hexagonal ordered Mg0.875Zn0.125 (P-6m2, hexagonal); BEEF-vdW; volume 21.7 A^3/atom
triclinic C10H5Cl2NO2 (P-1, triclinic), pressure: 1 GPa; HSE06+D3; volume 10.9 A^3/atom [measured: C10H5Cl2NO2 (P-1) at ambient pressure: volume = 11.82 Å³/atom (173 K, diffraction)]
trigonal MgCd3Zn2S6 (P3m1, trigonal), under biaxial strain of -3% in the (11-20) plane; PET-MAD-S 1.6 (machine-learned potential); volume 22.4 A^3/atom
Li3Y3AgCuZn (P-6); GGA-PBEsol; volume 20.7 A^3/atom
tetragonal Hg4Ag3 (I4/mmm, tetragonal); PET-OMAD-S (machine-learned potential); volume 19.2 A^3/atom
tetragonal V7Rh (I4/mmm, tetragonal), under biaxial strain of -1% in the (001) plane; r²SCAN; volume 13.1 A^3/atom
cubic Cr7Ge (Pm-3, cubic); r2SCAN+rVV10; volume 11.6 A^3/atom
orthorhombic Ca2RuCoSn4 (Amm2, orthorhombic), under biaxial strain of +0.5% in the (001) plane; GGA-PBEsol; volume 21.3 A^3/atom
wurtzite-stannite copper zinc germanium selenide, under biaxial strain of -1.6% in the (100) plane; GGA-PBEsol; volume 21.1 A^3/atom [measured: unstrained Cu2ZnGeSe4 (I-42m): volume = 21.73 Å³/atom (diffraction)]
orthorhombic C4H11NO2Te (Pmn21, orthorhombic), pressure: 3 GPa; PET-OMAD-S+D3(BJ) (machine-learned potential); volume 7.6 A^3/atom
orthorhombic CFN (Imm2, orthorhombic); r2SCAN+D3(BJ) (remark: doubtful: two programs disagree under rVV10); volume 15.9 A^3/atom
tetragonal Ta2Au9Ni (P4/mmm, tetragonal); r²SCAN; volume 17.1 A^3/atom
RaPtCl6 (R-3m), +1.5% biaxial strain in the (0001) plane; SG4; volume 27.0 A^3/atom
HgO (Pm-3m); optPBE-vdW; volume 14.0 A^3/atom [measured: HgO (Imm2): volume = 16.13 Å³/atom (diffraction)]
tetragonal magnesium hexafluorozirconate (P4/mmm, tetragonal), under biaxial strain of +2.4% in the (001) plane; LDA; volume 16.8 A^3/atom
tetragonal Ta8Si (I4/mmm, tetragonal); r2SCAN+SOC; volume 17.5 A^3/atom
orthorhombic Cs3CuGe4 (Pmmn, orthorhombic); GGA-PBEsol; volume 34.1 A^3/atom
rhombohedral Hg3SnSeTe3 (R3m, rhombohedral); r²SCAN; volume 27.9 A^3/atom
monoclinic Zr4Pt4SnGeSi2 (Pm, monoclinic); r²SCAN; volume 19.8 A^3/atom
In3Y4Fe2 (P2/m); GGA-PBEsol; volume 22.5 A^3/atom
Ta2GaC MAX phase (P63/mmc, hexagonal), under biaxial strain of +2% in the (0001) plane; GAM; volume 14.4 A^3/atom
cubic CeNi (Pm-3m, cubic); MACE-MPA-0 (machine-learned potential); volume 19.7 A^3/atom
tetragonal LiSr2AuO4 (P4/mmm, tetragonal), under biaxial strain of -2% in the (001) plane; GGA-PBEsol; volume 13.2 A^3/atom
orthorhombic Pb2Sn2SeS3 (Cmmm, orthorhombic), uniaxial strain ∥ [001]: +1%; r²SCAN; volume 26.4 A^3/atom